BaS2 in Immm
functional: DFT (PBEsol)
remark: without LO-TO splitting
highest zone-center phonon frequency: 469 cm⁻¹
observed: BaS2 (C2/c): highest zone-centre phonon 474 cm⁻¹ (nanostructure, Raman)

CuPd2Sn2 in P-3m1, trigonal, lattice fixed to that of Pd2AgSn2
functional: AM05
density of states within about 0.2 eV of the Fermi level: 0.304 states/eV per atom

Au2Sn3In in P-6m2
functional: r2SCAN meta-GGA
volume: 24.5 Å³ per atom

Al5Ti3 in P4/mmm, tetragonal, lattice fixed to that of Ti3Pd5
functional: DFT-LDA
calculated band gap: 0.00 eV

PbCd2SeTe2 in P3m1, on the lattice of PbGe2SeTe2
functional: optB86b-vdW
density of states within about 0.2 eV of the Fermi level: 0.175 states/eV per atom

H2RbSn in C2, monoclinic, lattice fixed to that of RbGeH2
functional: DFT (PBEsol)
remark: without LO-TO splitting
highest zone-center phonon frequency: 1582 cm⁻¹

Cu3Hf2Pd in P4mm, tetragonal
functional: PET-OMAD-S (machine-learned potential)
shear modulus (Hill average): 42.79 GPa
Young's modulus (Hill average): 116.7 GPa
elastic constant C11: 158.5 GPa
elastic constant C12: 142.5 GPa
elastic constant C13: 110.0 GPa
elastic constant C33: 252.0 GPa

LiMnNaScSe4 in P2/m, monoclinic
functional: PET-OMat-S (machine-learned potential)
formation energy: -1.13 eV per atom

Cu2O5Zn3 in R3m, rhombohedral
functional: DFT-LDA
calculated band gap: 0.00 eV

Cu10GeSn in C2/m, monoclinic, external pressure of 3 GPa
functional: SG4
volume: 12.3 Å³ per atom

AgAlTe2 in I-42d
functional: PET-MAD-S 1.6 (machine-learned potential)
remark: without LO-TO splitting
highest zone-center phonon frequency: 307 cm⁻¹

Li3CoO4 in Cmmm
functional: LAK
remark: not the ground state
net magnetic moment: 0.25 μB per atom

cotunnite HfO2 in Pnma, -1.2% biaxial strain in the (001) plane
functional: GW (G0W0 from r2SCAN)
calculated band gap: 4.86 eV
observed: unstrained HfO2 (P21/c): band gap 5.9 eV

AlGa2SbTe3 in Cm, monoclinic
functional: PBEsol0
calculated smallest direct gap: 1.400 eV

MoNi in Pmma, orthorhombic, under +6.75% shear between [001] and [100]
functional: HSE06 hybrid DFT
density of states within about 0.2 eV of the Fermi level: 0.635 states/eV per atom
mean Fermi velocity: 4.118 10⁵ m/s
energy relative to the unstrained cell: 23.37 meV/atom
shear stress: 8.425 GPa

HRbSn in P21/m, monoclinic, lattice fixed to that of KSnH
functional: r2SCAN meta-GGA
calculated smallest direct gap: 0.846 eV